{"compound": "AlTaO4", "space_group": "Pnc2", "method": "PBEsol", "cell volume per atom [Å^3/atom]": 10.1, "expt.": "AlTaO4 (C2/m): volume 11.73 Å³/atom (diffraction)"}
{"compound": "Ga2AlAs2Sb", "space_group": "Cm", "method": "GW (G₀W₀@PBE)", "calculated lowest direct bandgap [eV]": 1.073}
{"compound": "In3Ga3NAs5", "space_group": "Pm", "system": "+1.6% uniaxial strain along [001]", "method": "LDA", "calculated bandgap [eV]": 0.00}
{"compound": "FeAsS", "space_group": "P21/c", "method": "LDA", "minimum distance from As to its nearest neighbors [Å]": 2.331, "longest As bond length in the first coordination shell [Å]": 2.380}